| compound | space group | case | functional | remark | result | measured |
|---|---|---|---|---|---|---|
| tetragonal CsSnBr₃ | - | - | hybrid DFT (HSE06) | - | unit-cell edge length a 8.209 angstrom; lattice constant c 5.902 angstrom; crystallographic density Dx 4.103 g/cm³; nearest-neighbor distance averaged over all atoms 3.118 angstrom; average distance from Sn to its 6 nearest neighbors 2.947 angstrom | a = 8.179, c = 5.819 Å (270 K, synchrotron X-ray powder diffraction) |
| monoclinic Al₅As₄Sb | Cm | S_As defect (site 2 of 2), sublattice concentration 1/12 | DFT (r2SCAN) | - | unit-cell edge length a 7.065 angstrom; unit-cell parameter b 20.32 angstrom; lattice constant c 4.078 angstrom; doped-site bond distance d_avg, averaged over the 4 nearest neighbours 2.475 angstrom; relative variation of the volume per atom -1.035 % | - |
| tetragonal Ni₅Ga₄Al | P4/mmm | - | DFT (r2SCAN) | - | unit-cell edge length a 2.893 angstrom; lattice constant c 14.20 angstrom; crystallographic density Dx 8.378 g/cm³; nearest-neighbor distance averaged over all atoms 2.488 angstrom; smallest interatomic separation 2.484 angstrom | - |
| orthorhombic AgGaSSe | I2₁2₁2₁ | Hg_Ag defect, sublattice concentration 1/10 | DFT (r2SCAN) | - | unit-cell edge length a 5.806 angstrom; unit-cell parameter b 6.024 angstrom; lattice constant c 10.71 angstrom; doped-site bond distance d_avg, averaged over the 4 nearest neighbours 2.746 angstrom; relative variation of the volume per atom 1.400 % | - |
| WO3 | Pm-3m | Ga substituting for W, 1 in 8 | DFT (r2SCAN) | - | unit-cell edge length a 3.804 angstrom; doped-site bond distance d_avg, averaged over the 6 nearest neighbours 1.944 angstrom; relative variation of the volume per atom 0.580 % | - |
| monoclinic Pb₃CdSnTe₅ | Cm | - | DFT-PBEsol | - | unit-cell edge length a 7.758 angstrom; unit-cell parameter b 4.475 angstrom; lattice constant c 18.39 angstrom | - |
| tetragonal In₃AsSb₂ | P4̄m2 | Mg_In defect (site 3 of 4), sublattice concentration 1/12 | DFT (r2SCAN) | - | unit-cell edge length a 4.504 angstrom; lattice constant c 19.35 angstrom; doped-site bond distance d_avg, averaged over the 4 nearest neighbours 2.733 angstrom; relative variation of the volume per atom -0.744 % | - |
| MgBeZn2O4 | I-42m | Al substituting for Mg, 1 in 4 | DFT (r2SCAN) | - | unit-cell edge length a 4.360 angstrom; lattice constant c 8.765 angstrom; doped-site bond distance d_avg, averaged over the 4 nearest neighbours 1.818 angstrom; relative variation of the volume per atom 0.416 % | - |
| orthorhombic Ru₂Ni | Cmcm | Co_Ni defect, sublattice concentration 1/12 | DFT (r2SCAN) | - | unit-cell edge length a 7.910 angstrom; unit-cell parameter b 4.507 angstrom; lattice constant c 4.207 angstrom; doped-site bond distance d_avg, averaged over the 12 nearest neighbours 2.586 angstrom; relative variation of the volume per atom -0.094 % | - |
| tetragonal Ir₂Ni₄GaSi | P4̄m2 | - | DFT (r2SCAN) | - | unit-cell edge length a 3.778 angstrom; lattice constant c 6.743 angstrom | - |
| Ba2Mg4GaSn3 | C222 | Zn substituting for Mg (site 2 of 3), 1 in 12 | DFT (r2SCAN) | - | unit-cell edge length a 6.789 angstrom; unit-cell parameter b 6.858 angstrom; lattice constant c 12.11 angstrom; doped-site bond distance d_avg, averaged over the 4 nearest neighbours 2.851 angstrom; relative variation of the volume per atom -1.167 % | - |
| rhombohedral Pt₂NiAl₃ | R3m | In_Al defect (site 1 of 3), sublattice concentration 1/12 | DFT (r2SCAN) | - | unit-cell edge length a 4.076 angstrom; lattice constant c 21.00 angstrom; doped-site bond distance d_avg, averaged over the 4 nearest neighbours 2.623 angstrom; relative variation of the volume per atom 2.035 % | - |
| orthorhombic TaNbMo₂S₈ | Pmm2 | - | rVV10 | - | unit-cell edge length a 3.297 angstrom; unit-cell parameter b 12.12 angstrom; lattice constant c 5.720 angstrom | - |
| rhombohedral LiLa₂FeO₆ | R3̄ | Mo_Fe defect, sublattice concentration 1/4 | DFT (r2SCAN) | not the ground state | unit-cell edge length a 5.482 angstrom; lattice constant c 13.22 angstrom; doped-site bond distance d_avg, averaged over the 6 nearest neighbours 1.906 angstrom; relative variation of the volume per atom 2.243 % | - |
| Pt7Ni | Fm-3m | Ag substituting for Ni, 1 in 4 | DFT (r2SCAN) | - | unit-cell edge length a 7.828 angstrom; doped-site bond distance d_avg, averaged over the 12 nearest neighbours 2.821 angstrom | - |
| Y8CoAg2 | C2/m | - | DFT (r2SCAN) | - | unit-cell edge length a 17.45 angstrom; unit-cell parameter b 5.246 angstrom; lattice constant c 6.779 angstrom; crystallographic density Dx 5.546 g/cm³; nearest-neighbor distance averaged over all atoms 2.860 angstrom; β (conventional cell) 107.9 degrees | - |
| 8H-SiC | - | - | hybrid DFT (HSE06) | - | unit-cell edge length a 3.072 angstrom; lattice constant c 20.09 angstrom | a = 3.079, c = 20.147 Å (8H1 (ccch stacking)) |
| tetragonal Ag₂HgI₄ | I4̄2m | Zn_Hg defect, sublattice concentration 1/8 | hybrid DFT (HSE06) | - | unit-cell edge length a 6.611 angstrom; lattice constant c 12.74 angstrom; doped-site bond distance d_avg, averaged over the 4 nearest neighbours 2.644 angstrom; relative variation of the volume per atom -0.431 % | - |
| orthorhombic Bi₂Te₃ | Pnma | - | r2SCAN+D3(BJ) | - | unit-cell edge length a 13.12 angstrom; unit-cell parameter b 4.348 angstrom; lattice constant c 12.31 angstrom; crystallographic density Dx 7.573 g/cm³; nearest-neighbor distance averaged over all atoms 2.976 angstrom; average interlayer spacing 6.561 angstrom | Bi2Te3 (R-3m): density = 7.73 g/cm³ (298 K) |
| tetragonal HgAl₂Po₄ | I4̄ | Te_Po defect, sublattice concentration 1/20 | DFT (r2SCAN) | - | unit-cell edge length a 6.397 angstrom; lattice constant c 12.23 angstrom; doped-site bond distance d_avg, averaged over the 3 nearest neighbours 2.731 angstrom; relative variation of the volume per atom -0.358 % | - |
| tetragonal Mg₂Pd₉Au | P4/mmm | Ga_Au defect, sublattice concentration 1/4 | DFT (r2SCAN) | - | unit-cell edge length a 3.923 angstrom; lattice constant c 11.87 angstrom; doped-site bond distance d_avg, averaged over the 12 nearest neighbours 2.756 angstrom; relative variation of the volume per atom -0.401 % | - |
| double perovskite Ba₂CoReO₆ | - | Tc_Re defect, sublattice concentration 1/4 | DFT (r2SCAN) | not the ground state | unit-cell edge length a 8.066 angstrom; doped-site bond distance d_avg, averaged over the 6 nearest neighbours 2.043 angstrom; relative variation of the volume per atom -0.240 % | - |
| MgO | - | Y_Mg defect, sublattice concentration 1/27 | DFT (r2SCAN) | - | unit-cell edge length a 4.254 angstrom; doped-site bond distance d_avg, averaged over the 6 nearest neighbours 2.206 angstrom; relative variation of the volume per atom 4.322 % | - |
| KScRu2O6 | Imm2 | - | DFT (r2SCAN) | - | unit-cell edge length a 5.576 angstrom; unit-cell parameter b 7.579 angstrom; lattice constant c 5.373 angstrom | - |